DFT results

V3Co (Pm-3n) was studied in PBE, where its theoretical density equals 7.021 g/cm^3, its ⟨dNN⟩ equals 2.391 Å, its unit-cell edge length a equals 4.644 Å and its mean bond length between the Co site and its 12 nearest neighbours equals 2.596 Å. Experiment gives V3Co (Pm-3n) a = 4.675 Å (cubic). NbRuTiN3 (P3m1) was studied in r²SCAN, where its theoretical density equals 7.746 g/cm^3, its ⟨dNN⟩ equals 2.095 Å, its unit-cell edge length a equals 3.107 Å, its lattice parameter c equals 7.281 Å and its mean bond length between the Ru site and its 6 nearest neighbours equals 2.171 Å. Within PBEsol, TiZrSr2O6 (P4mm) is found to have a theoretical density of 5.213 g/cm^3, a ⟨dNN⟩ of 2.101 Å, a unit-cell edge length a of 4.003 Å, a lattice parameter c of 8.156 Å and a closest interatomic contact involving titanium of 1.812 Å. TiSnPb2O6 (Fm-3m) was studied in PBE, where its theoretical density equals 8.512 g/cm^3, its ⟨dNN⟩ equals 2.161 Å, its unit-cell edge length a equals 8.084 Å and its mean bond length between the Sn site and its 6 nearest neighbours equals 2.067 Å. Ga2InAs2P (P3m1) was studied in PBEsol, where its theoretical density equals 5.108 g/cm^3, its ⟨dNN⟩ equals 2.453 Å, its unit-cell edge length a equals 4.034 Å, its lattice parameter c equals 20.08 Å and its mean bond length between the Ga site and its 4 nearest neighbours equals 2.447 Å. Within PBE+D3(BJ), AgH4YO4 (P2/m) is found to have a theoretical density of 4.146 g/cm^3, a ⟨dNN⟩ of 1.253 Å, a unit-cell edge length a of 4.720 Å, a lattice parameter b of 3.598 Å, a lattice parameter c of 6.247 Å and a lattice parameter β (conventional cell) of 91.56 deg. LuGdO3 (P3m1) was studied in PBEsol, where its theoretical density equals 9.691 g/cm^3, its ⟨dNN⟩ equals 2.237 Å, its unit-cell edge length a equals 3.618 Å, its lattice parameter c equals 5.747 Å and its mean bond length between the Lu site and its 4 nearest neighbours equals 2.153 Å. Hf3LaSrLiO9 (P3m1) was studied in PBE, where its theoretical density equals 7.175 g/cm^3, its ⟨dNN⟩ equals 2.107 Å, its unit-cell edge length a equals 5.804 Å, its lattice parameter c equals 7.243 Å and its mean bond length between the Hf site and its 6 nearest neighbours equals 2.075 Å. FeB (Cmcm) was studied in PBEsol, where its theoretical density equals 7.061 g/cm^3, its ⟨dNN⟩ equals 1.967 Å, its unit-cell edge length a equals 2.861 Å, its lattice parameter b equals 7.430 Å, its lattice parameter c equals 2.950 Å and its mean bond length between the Fe site and its 7 nearest neighbours equals 2.126 Å. Experiment gives FeB (Cmcm) a = 2.951, b = 7.564, c = 2.953 Å (powder, X-ray diffraction, on the paper's own axes). Experiment gives FeB (Pnma) a density of 6.75 g/cm³. CuMg5O6 (Cmmm) was studied in PBEsol, where its theoretical density equals 4.186 g/cm^3, its ⟨dNN⟩ equals 2.095 Å, its unit-cell edge length a equals 4.201 Å, its lattice parameter b equals 12.64 Å, its lattice parameter c equals 4.201 Å and its mean bond length between the Cu site and its 6 nearest neighbours equals 2.110 Å. CuLiAgS2 (I-4m2) was studied in PBEsol, where its theoretical density equals 5.170 g/cm^3, its ⟨dNN⟩ equals 2.440 Å, its unit-cell edge length a equals 3.638 Å, its lattice parameter c equals 11.77 Å and its mean bond length between the Cu site and its 8 nearest neighbours equals 2.437 Å. Al2LaNaGe2 (Pmm2) was studied in PBE, where its theoretical density equals 4.184 g/cm^3, its ⟨dNN⟩ equals 2.736 Å, its unit-cell edge length a equals 4.298 Å, its lattice parameter b equals 4.513 Å, its lattice parameter c equals 7.388 Å and its mean bond length between the Na site and its 12 nearest neighbours equals 3.348 Å. Within PBE, CdHgSSe (P3m1) is found to have a theoretical density of 6.191 g/cm^3, a ⟨dNN⟩ of 2.610 Å, a unit-cell edge length a of 4.318 Å, a lattice parameter c of 7.043 Å and a mean bond length between the Hg site and its 4 nearest neighbours of 2.645 Å. SnVTi2Se8 (P-3m1) was studied in PBE+D3(BJ), where its theoretical density equals 5.772 g/cm^3, its ⟨dNN⟩ equals 2.576 Å, its unit-cell edge length a equals 3.566 Å, its lattice parameter c equals 23.43 Å and its mean bond length between the Ti site and its 6 nearest neighbours equals 2.560 Å. AuInO3 (C2/c) was studied in PBE, where its theoretical density equals 8.370 g/cm^3, its ⟨dNN⟩ equals 2.049 Å, its unit-cell edge length a equals 4.104 Å, its lattice parameter b equals 10.92 Å, its lattice parameter c equals 6.679 Å and its lattice parameter β (conventional cell) equals 107.5 deg. BiAuPI (R3m) was studied in PBEsol, where its theoretical density equals 8.433 g/cm^3, its ⟨dNN⟩ equals 2.779 Å, its unit-cell edge length a equals 4.202 Å and its mean bond length between the Au site and its 6 nearest neighbours equals 2.701 Å.